compound	space group	system	experiment	functional	remark	calculated Eg [eV]
Ge3 N8 Si3	P-6	-	-	hybrid DFT (HSE06)	-	4.94
Ca1 Ge1 Mg1	P-62m	+0.8% uniaxial strain along [0001]	-	hybrid DFT (HSE06)	-	0.30
Ce2N2Cl5	Cmmm	at 3 GPa	-	OFR2	-	0.00
Cd3LaZr2	P4/mmm	-	-	WC	-	0.00
Al12 Mn1	Im-3	at 20 GPa	-	DFT (LDA)	-	0.00
MgHfPtZn	P42/mmc	-	-	HSEsol+SOC	-	0.00
Mg3 N4 Si1 Sr1	Cm	-	Mg3 N4 Si1 Sr1 (tetragonal, UCr4C4-type, I41/a): optical gap 3.9 eV	hybrid DFT (HSE06)	-	3.08
TaB	Fm-3m	on the lattice of TaC	unstrained TaB (Cmcm): band gap 0 eV (a metal, no gap)	DFT (LDA)	-	0.00
Ag1 Au1 Br5	C2/m	-	-	HSE06+D3(BJ)	-	0.00
niobium arsenide	Pnma	-	NbAs (I41md): band gap 0 eV (metallic, no gap)	hybrid DFT (HSE06)	-	0.00
C10H6F6N2O2	P-1	-	-	DD-PBE0	-	5.70
Cd1 Cs1 La1 Te3	Cmcm	+0.75% uniaxial strain along [100]	-	B3LYP	-	2.86
Al5 P1 Sb4	I-4	at 3 GPa	-	hybrid DFT (HSE06)	-	1.70
C4H16Cl6N2Pt	Immm	-	-	TASK	-	2.79
Ca2 Pt1 Rh3	R-3m	at 5 GPa	-	MS2	-	0.00
SrAu3	R-3m	-	-	hybrid DFT (HSE06)	-	0.00
Nb1 V5	P-3m1	-2% uniaxial strain along [0001]	-	LDA+SOC	-	0.00
Br2 H6 S1 Se1	R3m	-	-	TASK	-	5.60
NbPd3Ge2	P63/mmc	-	-	DFT (r2SCAN)	-	0.00
Hg3 Se5 Sn2	I4/mmm	-	-	hybrid DFT (HSE06)	-	0.00
In1 Pt2	P63/mmc	-	-	hybrid DFT (HSE06)	-	0.00
Co4 Mg1 Zn3	P4/mmm	-	-	r2SCAN+rVV10	-	0.00
Mn3 Mo1	Cmcm	-	-	DFT (r2SCAN)	-	0.00
Mg6 Se1 Te5	C2/m	-	-	DFT (LDA)	-	0.43
O6 Sr1 W2	P-31m	on the lattice of CaW2O6	-	WC	-	0.00
C2 Cl1 N1 O1	P-1	at 1 GPa	-	N12-SX	-	4.94
C2 Hf4 In1 Sb1	P-6m2	at 5 GPa	-	DFT (r2SCAN)	-	0.00
copper niobium sulfide	P-43m	on the lattice of Cu3VS4	-	GW (G0W0@HSE06)	-	2.84
Cd3Sn2Se2Te3	C2/m	on the lattice of Pb3Sn2Se2Te3	-	hybrid DFT (HSE06)	doubtful	0.40
Ca2 Co1 I6	P-31m	at 1 GPa	-	rev-vdW-DF2	-	0.21
HgGaCl4	P-1	at 1 GPa	-	GW (G0W0@r2SCAN)	-	4.99
Cu2 Ga4 Pd2 Y3	Cm	-	-	MS0	-	0.00